Within r²SCAN+rVV10, UO<sub>2</sub>(O<sub>2</sub>)·4H<sub>2</sub>O [C2/c, No. 15] is found to have a V/N of 9.4 Å^3/atom. Experimentally, it has a volume of 9.79 Å³/atom (diffraction).

Na<sub>4</sub>MoO<sub>5</sub> [F-43m, No. 216] was studied in r2SCAN meta-GGA, where its V/N equals 19.6 Å^3/atom. Experimentally, Na4MoO5 (P-1) has a volume of 12.72 Å³/atom (diffraction).

BaCr2H6 [Cmmm] was studied in r2SCAN meta-GGA, where its V/N equals 11.8 Å^3/atom.

NaLi3WO5 [P-1] was studied in r2SCAN meta-GGA, where its V/N equals 9.7 Å^3/atom.

Within r²SCAN+rVV10, Ca3Tl [Fm-3m] is found to have a V/N of 32.0 Å^3/atom.

Within r2SCAN meta-GGA, ScFeInAl<sub>4</sub> [P4/mmm, No. 123] is found to have a V/N of 17.2 Å^3/atom.

InVCl<sub>3</sub> [Imma, No. 74] was studied in r²SCAN+U+rVV10, where its V/N equals 23.9 Å^3/atom.

NaVN<sub>2</sub> [Cmce, No. 64] was studied in r2SCAN meta-GGA, where its V/N equals 14.5 Å^3/atom.